DFT results

* W6CoCu intermetallic (Pm-3): EAM (force field) aggregate compressional wave velocity V_P 5.072 km s⁻¹, polycrystalline transverse sound velocity 2.686 km s⁻¹, Debye temperature Θ_D from the average sound velocity 357.1 K
* cubic CaTiO3: MACE-MPA-0 (machine-learned potential) aggregate compressional wave velocity V_P 9.060 km s⁻¹, polycrystalline transverse sound velocity 5.133 km s⁻¹, Debye temperature Θ_D from the average sound velocity 747.3 K [experimental value: CaTiO3 (Pnma): Debye temperature = 750 K; CaTiO3 (orthorhombic, Pnma): longitudinal speed of sound = 8.84 km/s (polycrystal); CaTiO3 (perovskite, Pnma): transverse speed of sound = 5.07 km/s (isotropic aggregate value)]
* half-Heusler NbFeSb: PET-OMat-S (machine-learned potential) aggregate compressional wave velocity V_P 5.565 km s⁻¹, polycrystalline transverse sound velocity 3.229 km s⁻¹, Debye temperature Θ_D from the average sound velocity 409.7 K [experimental value: Debye temperature = 375 K (polycrystal, calorimetric, C/T vs T² fit below 11 K)]
* tiemannite (HgSe): PBEsol aggregate compressional wave velocity V_P 2.965 km s⁻¹, polycrystalline transverse sound velocity 1.341 km s⁻¹, Debye temperature Θ_D from the average sound velocity 146.6 K [experimental value: Debye temperature = 151 K (from elastic constants, 10 MHz pulse-echo elastic constants)]
* Mn3InC (manganese indium carbide) (Pm-3m): MACE-MPA-0 (machine-learned potential) aggregate compressional wave velocity V_P 5.714 km s⁻¹, polycrystalline transverse sound velocity 3.262 km s⁻¹, Debye temperature Θ_D from the average sound velocity 462.8 K
* AgWO3 (silver tungsten oxide) (Pm-3m): MACE-MPA-0 (machine-learned potential) aggregate compressional wave velocity V_P 5.427 km s⁻¹, polycrystalline transverse sound velocity 2.715 km s⁻¹, Debye temperature Θ_D from the average sound velocity 386.6 K
* C (R-3): r2SCAN aggregate compressional wave velocity V_P 17.15 km s⁻¹, polycrystalline transverse sound velocity 11.87 km s⁻¹, Debye temperature Θ_D from the average sound velocity 2159 K [experimental value: C (diamond): Debye temperature = 2230 K (mostly from low-temperature calorimetry); C (diamond, Fd-3m): longitudinal speed of sound = 18350 m/s (293 K), transverse speed of sound = 12.8 km/s]
* NbTiCo4 intermetallic (F-43m): SevenNet-0 (machine-learned potential) aggregate compressional wave velocity V_P 5.683 km s⁻¹, polycrystalline transverse sound velocity 2.564 km s⁻¹, Debye temperature Θ_D from the average sound velocity 370.7 K